Computed values

When tetragonal Zr-Zn-Al compound Zr$_2$ZnAl (P4/mmm) is calculated with MACE-MPA-0 (machine-learned potential), the volume is 19.0 Å3/atom.
We ran DFT-r2SCAN on tetragonal Na$_2$CuNbS$_4$ (sodium copper niobium sulfide) (I-42m) (remark: doubtful) and found that its electron effective mass is 0.87 mₑ.
We ran DFT (LDA) on rhombohedral Sc$_2$MgSe$_4$ (scandium magnesium selenide) (R3m) and found that its electron effective mass is 1.12 mₑ.
We ran DFT-HSE06 on monoclinic Cu$_2$HgSiSSe$_3$ (Cm) and found that its electron effective mass is 0.14 mₑ.
We ran PET-MAD-S 1.6 (machine-learned potential) on monoclinic Cs$_3$RbAu$_2$P$_2$ (cesium rubidium gold phosphide) (Pm) and found that its volume is 34.2 Å3/atom.
We ran DFT-HSE06 on cubic Ta-Fe-In compound TaFe$_2$In (Fm-3m) and found that its lowest zone-center optical phonon frequency (negative if imaginary) is 167.2 cm⁻¹.
When trigonal ScSiTe$_3$ (P-31m) is calculated with r2SCAN+D3(BJ), the formation enthalpy is -0.81 eV atom⁻¹.
We ran optB88-vdW on monoclinic AgSr$_2$Br$_5$ (silver strontium bromide) (C2/c) (remark: doubtful: it includes the strain energy of another functional's geometry) and found that its formation enthalpy is -2.03 eV atom⁻¹.
When orthorhombic Y-Ru-Al compound YRuAl$_2$ (Cmcm) (fixed YCoAl$_2$ cell) is calculated with DFT-HSE06, the calculated electronic band gap is 0.00 eV.
When cubic Ca-Y-Cu-Al compound CaYCuAl (F-43m) is calculated with PET-OMat-S (machine-learned potential), the formation enthalpy is -0.21 eV atom⁻¹.
We ran DFT-r2SCAN on tetragonal Al$_4$PAs$_2$Sb (I-4) and found that its calculated electronic band gap is 1.41 eV.
When monoclinic Mg$_4$InGaP$_2$N$_8$ (Pm) is calculated with mBEEF, the electron effective mass is 0.31 mₑ.
As measured, unstrained BAs (zinc blende, F-43m) has a highest zone-centre phonon of 698 cm⁻¹ (single crystal, 294 K, Raman spectroscopy). When zincblende boron monoarsenide (+2% (110) biaxial strain) is calculated with DFT-PBEsol (remark: without LO-TO splitting), the highest Γ-point phonon frequency is 680 cm⁻¹.
We ran DFT-HSE06 on tetragonal InAl$_2$P$_2$As (I-4m2) (remark: without LO-TO splitting) and found that its highest Γ-point phonon frequency is 433 cm⁻¹.
We ran r2SCAN+D3(BJ) on rhombohedral lanthanum(II) bromide (R3m) (ε$_{biax}$ = +2.4% in the (0001) plane, all other strains zero) (remark: doubtful: the average over energy may be far from the value at the Fermi level itself, and can even change the other way) and found that its density of states N(E) averaged over approximately E$_F$ ± 0.2 eV is 1.539 states/eV per atom.
When hexagonal Ti$_2$VB$_6$ (titanium vanadium boride) (P6/mmm) is calculated with MS2, the calculated electronic band gap is 0.00 eV.